tetragonal Ta2NbRu3 (No. 123), -3% biaxial strain parallel to (001)
functional: PBE
volume: 16 Å³ per atom

Li2LuCl5 (I4/m)
functional: SevenNet-l3i5 (machine-learned potential)
shear modulus (Hill average): 9.80 GPa
Young's modulus (Hill average): 25.24 GPa
elastic constant C11: 41.41 GPa
elastic constant C12: -0.03 GPa
elastic constant C13: 9.90 GPa
elastic constant C33: 63.26 GPa

RuO2 (P42/mnm), +1.2% biaxial strain in the (001) plane
functional: LDA
density of states within about 0.2 eV of the Fermi level: 0.618 states/eV per atom

trigonal Ge2SbScTe5 (No. 156), +1.2% biaxial strain parallel to (0001)
functional: rVV10
energy relative to the unstrained cell: 1.854 meV/atom
mean in-plane stress, positive in tension: 0.913 GPa

orthorhombic V3Mn3Sn2 (No. 38), +1.6% biaxial strain in (001), no Poisson relaxation
functional: LDA
remark: doubtful
net magnetic moment: 0.4 μB per atom

hexagonal WMoS2Se2 (No. 187), -1.5% biaxial strain parallel to (0001)
functional: LDA
energy relative to the unstrained cell: 7.611 meV/atom
mean in-plane stress, positive in tension: -4.353 GPa

orthorhombic PdPt3 (No. 47)
functional: PET-OMat-S (machine-learned potential)
bulk modulus: 224 GPa

PbSnSe2Te, sheet
functional: LDA
remark: doubtful: the average over energy may be far from the value at the Fermi level itself, and can even change the other way
density of states within about 0.2 eV of the Fermi level: 0.459 states/eV per atom

monoclinic InCu7O4 (No. 12)
functional: r²SCAN
mean electron effective mass: 0.19 electron masses

rhombohedral SnBiSbS4 (No. 160)
functional: rev-vdW-DF2
volume: 25 Å³ per atom

cubic PbGe (No. 216)
functional: PBE
remark: without LO-TO splitting
highest zone-center phonon frequency: 167 cm⁻¹

hexagonal CdSiTe2 (No. 187)
functional: PBE
remark: doubtful
density of states within about 0.2 eV of the Fermi level: 0.208 states/eV per atom

trigonal VMoP2 (No. 156)
functional: LDA
volume: 13 Å³ per atom

tetragonal NaCuTiN2 (No. 115)
functional: RPBE
hole mass (harmonic mean over directions): 1.583 m_e

monoclinic Ni4SiGe3 (No. 6), under uniaxial strain of +1% in the [001] direction
functional: PBEsol
lattice constant a: 5.277 Å
lattice constant b: 3.391 Å
lattice constant c: 5.750 Å
density: 7.759 g/cm³
mean distance to the nearest neighbour: 2.311 Å
shortest distance from Si to its first shell of neighbours: 2.263 Å

cubic PbTe (No. 221)
functional: GFN1-xTB (tight binding)
energy relative to the rocksalt structure: 179.3 meV/atom

monoclinic CoPdGe2 (No. 4), -3% biaxial strain in (001), no Poisson relaxation
functional: PBE
density of states within about 0.2 eV of the Fermi level: 0.510 states/eV per atom

hexagonal SnO2 (No. 180)
functional: MACE-MPA-0 (machine-learned potential)
volume: 23 Å³ per atom
measured: SnO2 (P42/mnm): volume = 11.92 Å³/atom (diffraction)

orthorhombic KAsO2 (No. 57), +1% biaxial strain parallel to (100)
functional: PW91
energy relative to the unstrained cell: 0.979 meV/atom
mean in-plane stress, positive in tension: 0.766 GPa

cubic NaPF6 (No. 225)
functional: PBEsol
calculated smallest direct gap: 7.234 eV

hexagonal Pd2Si, 7.5 GPa
functional: PET-OMat-S (machine-learned potential)
remark: without LO-TO splitting
highest zone-center phonon frequency: 376 cm⁻¹

TaWMo2Se8 (P-6m2), -0.8% biaxial strain in the (0001) plane
functional: GFN1-xTB (tight binding)
density of states within about 0.4 eV of the Fermi level: 0.295 states/eV per atom
energy relative to the unstrained cell: 1.334 meV/atom
mean in-plane stress, positive in tension: -1.399 GPa

trigonal Ga2AlAs3 (No. 156)
functional: GLLB-SC
calculated smallest direct gap: 1.256 eV

orthorhombic MnCoIr (No. 74)
functional: SevenNet-l3i5 (machine-learned potential)
remark: not the ground state; without LO-TO splitting
highest zone-center phonon frequency: 423 cm⁻¹